Simulation summary

formula & space group & method & remark & result & observed \\
\hline
Heusler SnMnPd2 & - & r2SCAN+D3 & - & total magnetic moment per atom 1.09 μ_B/atom & saturation moment per atom 1.058 μB (saturation magnetisation) \\
GaTi2 & #194 & r2SCAN & - & lattice parameter a 4.519 Å; unit-cell edge length c 5.467 Å & a = 4.51 Å (NiAs type) \\
orthorhombic MoO3 & - & HSE06 & it relaxed far from the starting structure & volume per atom 14.6 Å³/atom & volume 12.69 Å³/atom (diffraction) \\
Th3N4 & R-3m & BEEF-vdW & - & formation energy -1.59 eV per atom & formation enthalpy -1290 kJ/mol (298 K, direct measurement of the heat of formation) \\
D023 Al3Zr & #139 & LDA & - & volume per atom 16.6 Å³/atom & volume 17.26 Å³/atom (diffraction) \\
DyFeO3 & Pnma & HSE06 & - & lattice parameter a 5.582 Å; cell length b 7.606 Å; unit-cell edge length c 5.268 Å & a = 5.304, b = 5.598, c = 7.624 Å (orthorhombic perovskite, powder, 300 K, Pbnm setting, x-ray diffraction, on the paper's own axes) \\
FeSi-type GaPd & - & revPBE+D3 & - & volume per atom 14.4 Å³/atom & volume 14.68 Å³/atom (295 K, diffraction) \\
Pt2Si & I4/mmm & PBEsol & - & unit-cell edge length c 5.935 Å & a = 3.93, c = 5.92 Å (ZrH2 type) \\
spinel-type K2ZnC4N4 & - & optB88-vdW & - & stiffness matrix element C33 26.9 GPa; stiffness matrix element C44 2.7 GPa; stiffness matrix element C66 2.7 GPa & - \\
C14 Al2Hf & - & r2SCAN & - & formation energy -0.52 eV per atom & - \\
ZrGeTe4 & #36 & r2SCAN+D4 & - & lattice parameter a 4.013 Å; cell length b 16.370 Å; unit-cell edge length c 11.098 Å & a = 3.979, b = 15.93, c = 10.996 Å (150 K, diffraction, on the paper's own axes) \\
KEuSiS4 & P21 & r2SCAN & - & cohesive energy E_coh 4.27 eV per atom & - \\